Calculated properties

Nb5Mo3 (P4/mmm), at 3 GPa by PET-OMat-S (machine-learned potential) (remark: without LO-TO splitting) -> highest Γ-point phonon frequency 253 cm⁻¹
delta-Pd2Al3 (P-3m1), +1% biaxial strain in the (11-20) plane by r2SCAN meta-GGA -> a-axis lattice constant 4.234 angstrom, c lattice constant 5.227 angstrom, crystal density 6.066 g/cm3, mean NN distance 2.553 angstrom, shortest center-to-vertex distance in the Pd coordination polyhedron 2.551 angstrom, maximum first-shell Pd–neighbour separation r_max 2.958 angstrom [measured: unstrained Pd2Al3 (D5_13, P-3m1): a = 4.219, c = 5.161 Å; unstrained Pd2Al3 (P-3m1): density 6.132 g/cm³ (X-ray)]
Zn3Mg3SSe2Te3 (Pm) by r2SCAN meta-GGA -> total (electronic + ionic) dielectric constant 9
GaAg3Ba (I4mm) by r2SCAN meta-GGA -> mean atomic volume 24 Å³/atom
ScCoNiB2 (I-4m2) by DFT (PBEsol) -> ΔEf -0.7 eV per atom
Al2SeSCl2 (P-1) by HSE06+D3 -> maximum phonon frequency at Γ (simulation cell) 576.8 cm⁻¹, alloy formation enthalpy from the C2/m parent compounds AlSCl and AlSeCl 0.620 meV/atom
La2Ge2Se (R-3m), at 6 GPa by DFT-LDA -> density of states within about 0.2 eV of the Fermi energy 0.335 states/eV per atom
GaRbGeBrCl5 (P1) by HSE06 hybrid DFT -> computed band gap Eg 3.8 eV
AlGa3PSb3 (Amm2), lattice fixed to that of Ga3AlPAs3 by HSE06 hybrid DFT (remark: without LO-TO splitting) -> highest Γ-point phonon frequency 434 cm⁻¹
IrTaHf2 (P4/mmm) by r2SCAN meta-GGA -> mean atomic volume 19 Å³/atom
Li2O (P42/mnm), under biaxial strain of -3.6% in the (110) plane, other dimensions fixed by DFT-LDA -> average ε∞ 3.031, long-wavelength index of refraction (isotropic average) 1.741 [measured: unstrained Li2O (Fm-3m): electronic permittivity 2.68 (infrared reflectivity), refractive index 1.644 (at 589.3 nm, 293 K)]
ZnO (F-43m), +2.4% uniaxial strain along [001] by HSE06 hybrid DFT -> frequency of the lowest Γ-point optical mode (negative values denote imaginary frequencies) 378.7 cm⁻¹
Sr2Sb2O2S3 (C2/m), biaxially strained by -1.2% in the (001) plane by r2SCAN meta-GGA -> computed band gap Eg 1.4 eV [measured: unstrained Sr2Sb2O2S3 (P21/c): band gap 2.44 eV (powder, diffuse reflectance)]
ZrMoHfCN2 (Cmcm), 8 GPa by r2SCAN meta-GGA -> a-axis lattice constant 4.486 angstrom, unit cell dimension b 13.44 angstrom, c lattice constant 4.469 angstrom, crystal density 10.00 g/cm3, mean NN distance 2.195 angstrom, shortest center-to-vertex distance in the N coordination polyhedron 2.204 angstrom
Al2Ca3As4 (C2/c), biaxially strained by +2.4% in the (010) plane by r2SCAN meta-GGA -> mean atomic volume 25 Å³/atom
SiGe (Imm2), 1.5 GPa by PBEsol on HSE06 bands with spin–orbit coupling (remark: doubtful) -> orientation-averaged electron mobility at 300 K 4730 cm²/(V s), hole mobility μh at 300 K (averaged over directions) 1780 cm²/(V s)
CaO (P63/mmc) by r2SCAN meta-GGA -> mean atomic volume 14 Å³/atom [measured: CaO (Fm-3m): volume 13.92 Å³/atom (300 K, diffraction)]
W2NbZrC2 (Pm) by DFT (PBEsol) -> density of states within about 0.2 eV of the Fermi energy 0.380 states/eV per atom, polycrystalline shear modulus in the Voigt-Reuss-Hill approximation 127.8 GPa, polycrystalline Young's modulus (Hill) 327.1 GPa, polarization-averaged intraband plasma energy 3.805 eV, direction-averaged resistivity scaling figure of merit (ρ0λ) 16.14 10⁻¹⁶ Ω m², isotropic Poisson ratio (VRH) 0.280
Li4NI (R-3m) by RPA@r2SCAN -> ΔEf -0.8 eV per atom
Al2In2N3As (Pmm2) by r2SCAN meta-GGA -> ΔEf -0.5 eV per atom
Lu3SeS2 (P-3m1) by r2SCAN meta-GGA -> density of states within about 0.2 eV of the Fermi energy 0.432 states/eV per atom, polarization-averaged intraband plasma energy 5.470 eV, in-plane Drude plasma frequency 5.583 eV, Drude plasma frequency for light polarized along c 5.236 eV, direction-averaged resistivity scaling figure of merit (ρ0λ) 12.94 10⁻¹⁶ Ω m², ρλ figure of merit for basal-plane transport 12.51 10⁻¹⁶ Ω m²
AlBN2 (Pmn21), 12 GPa by HSE06+BSE -> n(589 nm) with excitonic effects 2.207
SnGaMn (I4mm), biaxially strained by +1.5% in the (001) plane by mBEEF -> density of states within about 0.4 eV of the Fermi energy 0.559 states/eV per atom, maximum spin magnetic moment on a single atom 3.897 Bohr magnetons
BiNb2K3O9 (P-3m1) by DFT (PBEsol) (remark: doubtful) -> orientationally averaged effective hole mass (harmonic average) 1.394 m_e